BaMgTe2O7 in Ama2, #40 by r2SCAN meta-GGA => maximum first-shell O–neighbour separation r_max 2.046 Å
zinc-blende Sn0.5Ge0.5 by GGA-PBEsol => bulk modulus 53 GPa
Ge2Y2Te5 in P-3m1 by DFT-LDA => E_form -0.78 eV/atom
γ-TiCu in P4/nmm, #129, -1.5% axial strain in the [110] direction by EAM (force field) => elastic strain energy 1.061 meV/atom, tension-positive uniaxial stress -1.545 GPa
CoTi in Pm-3m, #221, P = 6 GPa by GGA-PBE => calculated band gap 0.00 eV [observed: CoTi (Pm-3m) at ambient pressure: band gap 0 eV (a metal, no gap)]
ordered Ge0.25Si0.75O2 in P2/m, #10, (001) in-plane biaxial strain of +2% by GGA-PBE => hole eff. mass (directional harmonic avg.) 1.329 m₀, elastic strain energy 10.14 meV/atom, mean biaxial stress (tension positive) 9.861 GPa
zinc-blende Si0.5Ge0.5 by GW (G0W0@PBEsol) => calculated band gap 0.97 eV [observed: Si0.5Ge0.5 (alloy, amorphous): optical gap 1.45 eV (film, hydrogenated a-Si,Ge:H, about 50 at.% Ge, glow discharge, Tauc plot)]
PdNiSi2 in Pmn21, #31, -2.4% axial strain in the [010] direction by PET-MAD-S 1.6 (machine-learned potential) => volume 13.4 Å3/atom
AuInSe2 in P3m1, #156 by GGA-PBEsol (remark: doubtful) => ⟨vF⟩ 3.717 10⁵ m/s
MnZr2O5 in Cmcm by PBE+U => total magnetic moment per atom 0.00 μB per atom
h-TiAl2 by PET-OMat-S (machine-learned potential) (remark: without LO-TO splitting) => highest-frequency Γ mode without LO–TO splitting 346 1/cm
Cu7In3 in C2, +2% uniaxial strain along [010] by GGA-PBEsol => DOS within ~0.2 eV of EF 0.264 states/eV per atom
ordered Sc0.5In0.5N in R-3m, #166, (10-10) in-plane biaxial strain of +2% by PET-OMAD-S+D3(BJ) (machine-learned potential) (remark: without LO-TO splitting) => highest-frequency Γ mode without LO–TO splitting 572 1/cm
Cd6SeSTe4 in P3, #143 by DFT-LDA => volume 30.5 Å3/atom
Zn4WO7 in F-43m, #216 by DFT-LDA (remark: doubtful) => crystal density 6.117 g cm⁻³, a-axis lattice constant 8.459 Å, mean W-site bond distance (CN = 6) 1.931 Å
Ge5SiP6, atomically thin sheet, strained +1.2% along both in-plane axes by GGA-PBEsol => IP 5.71 eV
TiSiO4 in Cmmm by r2SCAN meta-GGA => hole eff. mass (directional harmonic avg.) 1.727 m₀
Mg2GaIn3O8 in R-3m, #166 by MACE-MPA-0 (machine-learned potential) => volume 12.6 Å3/atom
YTaO4 in P2/c, #13 by GGA-PBE (remark: doubtful: it includes the strain energy of another functional's geometry) => E_form -3.29 eV/atom [observed: formation enthalpy -2067 kJ/mol, or -3.571 eV/atom (M' monoclinic, powder, 298 K, oxide melt solution calorimetry with literature oxide enthalpies)]
HgAlInTe2Se2 in C2 by GGA-PBE => E_form -0.46 eV/atom
TaMo2 in Fmmm, on the lattice of WMo2 by GGA-PBE => DOS within ~0.2 eV of EF 0.511 states/eV per atom, ⟨vF⟩ 7.732 10⁵ m/s
InGa2P3 in Imm2, #44, P = 8 GPa by GFN1-xTB (tight binding) => volume 21.4 Å3/atom
GeSiO4 in C2221 by GGA-PBE => volume 15.3 Å3/atom
GaAlSeS in P3m1, #156, (0001) in-plane biaxial strain of +2.4% by PBE+D3(BJ) (remark: doubtful) => mean electronic dielectric constant ε∞ 6.730, static refractive index n(0) averaged over directions 2.594
PdPtSe2 in P-3m1, #164 by MACE-MPA-0 (machine-learned potential) => E_form -0.18 eV/atom
TiSi in Cmmm, +1.5% biaxial strain in the (001) plane by PET-OMat-S (machine-learned potential) => volume 14.8 Å3/atom
Ni in Fm-3m, #225, (111) plane strained biaxially by +2.4%, remaining dimensions unchanged by GGA-PBEsol => calculated band gap 0.00 eV [observed: unstrained Ni (Fm-3m): band gap 0 eV (a metal, no gap)]
HfZrTi2Ir4Si4 in Pm, #6, strained +3% in shear between [100] and [010] by RPBE => DOS within ~0.4 eV of EF 0.602 states/eV per atom
B2 ThAs by PBEsol+SOC => volume 23.4 Å3/atom [observed: ThAs (Fm-3m): volume 26.62 Å³/atom (diffraction)]
WMo2ReSe8 in Pmm2, #25, (010) in-plane biaxial strain of +2% by optB88-vdW => DOS within ~0.4 eV of EF 0.275 states/eV per atom, elastic strain energy 8.030 meV/atom, mean biaxial stress (tension positive) 2.836 GPa
ordered Ge0.25Si0.75 in C2/m, #12, +0.75% axial strain in the [100] direction by GGA-PBE => volume 21.4 Å3/atom
NbRuCoAl in P4mm, +2% uniaxial strain along [001] by SevenNet-0 (machine-learned potential) (remark: doubtful: it relaxed to a cell whose proportions differ from the given one's by over 8%) => elastic strain energy 1.237 meV/atom, tension-positive uniaxial stress 1.461 GPa